First-principles data

PBE+D3 run on Sb4SSe2Te3 (space group Cm, no. 8), free-standing 2D crystal, N = 2 layers finished: theoretical direct band gap = 0.444 eV
r2SCAN run on SC16 GaAs, (110) surface plane, 9.7 Å thick film (remark: doubtful: it includes the strain energy of another functional's geometry) finished: E_surf = 0.75 J m-2 [experiment: GaAs (zinc-blende, F-43m): surface energy = 0.86 J/m² ((110) face)]
PET-OMat-S (machine-learned potential) run on SnPtS3Se (space group Ima2, no. 46), neutral interstitial tin, 24 atoms per supercell, pure elements as reference finished: E_f = 0.35 eV
BLYP run on WMoGe2Si2 (space group C2/m, no. 12), (100) surface plane, 12.1 Å thick film finished: work function φ = 4.05 eV
PW91 run on Ga2AlP2Sb (space group P3m1, no. 156), (11-20) surface plane, 8.1 Å thick film finished: E_vac − E_CBM = 3.93 eV
MACE-MPA-0 (machine-learned potential) run on B2 PdIn, silver incorporated on the indium sublattice, site fraction 1/16 finished: ΔE_sub = 0.25 eV
PBEsol run on TiAgAl2 (space group P4/mmm, no. 123) finished: K0 = 118 GPa
PBEsol run on HfMoAs4 (space group Cm, no. 8), (010) surface plane, 8.4 Å thick film finished: work function φ = 4.50 eV
r2SCAN run on TaNbAs2 (space group Imm2, no. 44), zirconium incorporated on the niobium sublattice, 11.1% Zr doping finished: lattice parameter along the a axis = 3.449 Å, unit-cell edge length b = 3.466 Å, c = 11.80 Å, average of the 6 shortest interatomic distances from the doping site = 2.669 Å, relative variation of the volume per atom = 0.810 %
SCAN run on Ti2SnGeO8 (space group P-1) finished: electron band mass = 1.06 m0
PBEsol run on La2Pd2Cd (space group P4/mbm), (101) surface, 7.0 Å film finished: density of states within about 0.2 eV of the Fermi energy = 0.883 states/eV per atom
PBEsol run on Hg2ZnTe3 (space group Imm2, no. 44), (010) surface plane, 13.8 Å thick film finished: IP = 5.02 eV
LDA run on Tl5RbCl5Br (space group Pmmm, no. 47), neutral bromine antisite on the chlorine site (site 1 of 3), 24 atoms per supercell, pure elements as reference finished: E_f = 0.11 eV
PBE run on MgAl (space group Pmma, no. 51) finished: ρ = 2.208 g/cm^3, average nearest-neighbor distance = 2.959 Å, avg. distance from Mg to its 12 NNs = 3.016 Å, avg. distance from Al to its 12 NNs = 3.004 Å
PBE run on InBr (space group Cmcm, no. 63) finished: lattice parameter along the a axis = 4.627 Å, unit-cell edge length b = 12.68 Å, c = 4.668 Å [experiment: a = 4.46, b = 12.39, c = 4.73 Å (diffraction, on the paper's own axes)]
HSE06@PBE run on GaAl2P3 (space group Imm2, no. 44), (010) surface plane, 5.8 Å thick film finished: theoretical direct band gap = 1.433 eV
PBE run on GeSiO4 (space group P2_1/c, no. 14), (001) surface plane, 4.7 Å thick film finished: E_surf = 0.68 J m-2
r2SCAN run on MgOsO3 (space group R-3c, no. 167) finished: density of states within about 0.4 eV of the Fermi energy = 0.567 states/eV per atom
PET-OMat-S (machine-learned potential) run on Os2CrFeSb6As2 (space group Cm, no. 8) finished: ΔEf = 0.00 eV/atom
PBEsol run on zinc-blende HfC, neutral vacant hafnium site, 32 atoms per supercell (remark: doubtful: the moment doesn't fit the electron count, so bands are partly filled on this k-mesh) finished: theoretical HOMO-LUMO gap = 0.000 eV
PBE run on Ta2AsP (space group Imm2, no. 44), (010) surface plane, 5.1 Å thick film finished: density of states within about 0.2 eV of the Fermi energy = 0.845 states/eV per atom
HSE06@PBE run on AlPO4 (space group I-4, no. 82), (100) surface plane, 5.1 Å thick film finished: IP = 9.77 eV
PBEsol run on CoCuAl (space group I4mm), (100) surface, 7.2 Å film finished: density of states within about 0.2 eV of the Fermi energy = 0.997 states/eV per atom
B3LYP run on CaC2 (space group I4/mmm, no. 139), neutral vacant carbon site, 48 atoms per supercell finished: theoretical HOMO-LUMO gap = 0.000 eV, net spin magnetic moment per cell = 2.002 μB, largest on-site spin moment = 0.852 μB